MACE-MPA-0 (machine-learned potential) gives tetragonal V<sub>3</sub>Mn<sub>2</sub>Fe (space group #123) (remark: without LO-TO splitting) a top zone-centre optical mode of 303 cm^-1.
GGA-PBEsol gives Y2ScPt6Pd3 (space group C2/m) (-1.5% biaxial strain in the (010) plane) (remark: without LO-TO splitting) a top zone-centre optical mode of 241 cm^-1.
GGA-PBEsol predicts that trigonal Zr<sub>2</sub>O (space group #164) (remark: without LO-TO splitting) has a top zone-centre optical mode of 408 cm^-1.
GGA-PBEsol gives monoclinic Ru<sub>2</sub>RhCo (space group #10) (remark: without LO-TO splitting) a top zone-centre optical mode of 257 cm^-1.
PET-OMat-S (machine-learned potential) gives KAgH3 (space group I4/mmm) (remark: without LO-TO splitting) a top zone-centre optical mode of 1455 cm^-1.
HSE gives ZnInGaSe2STe (space group P1) (remark: without LO-TO splitting) a top zone-centre optical mode of 326 cm^-1.
r²SCAN predicts that monoclinic BeZn<sub>2</sub>CdSeTe<sub>3</sub> (space group #6) (pressure: 8 GPa) (remark: without LO-TO splitting) has a top zone-centre optical mode of 529 cm^-1.
r²SCAN gives OsPdP (space group F-43m) (remark: without LO-TO splitting) a top zone-centre optical mode of 333 cm^-1.
GGA-PBEsol gives MgAgAs-type LuNiSb (pressure: 12 GPa) (remark: without LO-TO splitting) a top zone-centre optical mode of 233 cm^-1.
GGA-PBEsol gives trigonal TiCrSe<sub>2</sub> (space group #162) (remark: doubtful; without LO-TO splitting) a top zone-centre optical mode of 265 cm^-1.
rVV10 gives Li2MgBr4 (space group Cmmm) (remark: without LO-TO splitting) a top zone-centre optical mode of 335 cm^-1.
r²SCAN gives monoclinic TlSbF<sub>4</sub> (space group #5) (remark: without LO-TO splitting) a top zone-centre optical mode of 514 cm^-1.
GGA-PBEsol gives orthorhombic GaAl<sub>2</sub>P<sub>3</sub> (space group #20) (remark: without LO-TO splitting) a top zone-centre optical mode of 445 cm^-1.
r²SCAN predicts that cubic Nb<sub>2</sub>WMo (space group #216) (remark: without LO-TO splitting) has a top zone-centre optical mode of 255 cm^-1.
PET-MAD-S 1.6 (machine-learned potential) predicts that Ni2B (space group I4/mcm) (+2% biaxial strain in the (001) plane) (remark: without LO-TO splitting) has a top zone-centre optical mode of 454 cm^-1.
r²SCAN predicts that orthorhombic MgHgTe<sub>2</sub> (space group #31) (remark: without LO-TO splitting) has a top zone-centre optical mode of 263 cm^-1.
LDA predicts that trigonal PtTe<sub>2</sub> (space group #164) ([11-20] axis strained uniaxially by -0.5%) (remark: without LO-TO splitting) has a top zone-centre optical mode of 173 cm^-1.
LDA predicts that rhombohedral VSe<sub>2</sub> (space group #160) (pressure: 4 GPa) (remark: without LO-TO splitting) has a top zone-centre optical mode of 354 cm^-1.
PBEsol+D3(BJ) gives tetragonal NaH<sub>2</sub>N (space group #113) (biaxial ε<sub>∥</sub> = -1.5%, (001) plane) (remark: without LO-TO splitting) a top zone-centre optical mode of 3192 cm^-1. When unstrained NaH2N (Fddd) is measured, the highest zone-centre phonon is 3261 cm⁻¹ (powder, 295 K, Raman spectroscopy).
GGA-PBEsol gives PdIn (space group P63/mmc) (remark: without LO-TO splitting) a top zone-centre optical mode of 193 cm^-1.
GGA-PBEsol gives Co2FeAl (space group P4/mmm) (remark: without LO-TO splitting) a top zone-centre optical mode of 380 cm^-1.
HISS gives tetragonal LaAg<sub>2</sub>GeSi (space group #107) (biaxial ε<sub>∥</sub> = +1.2%, (001) plane) (remark: without LO-TO splitting) a top zone-centre optical mode of 368 cm^-1.
r2SCAN+D3(BJ) predicts that orthorhombic Li<sub>3</sub>TaSe<sub>2</sub>Te<sub>2</sub> (space group #35) (remark: without LO-TO splitting) has a top zone-centre optical mode of 409 cm^-1.
GGA-PBEsol gives tetragonal Zr<sub>2</sub>TiSn (space group #123) (remark: without LO-TO splitting) a top zone-centre optical mode of 223 cm^-1.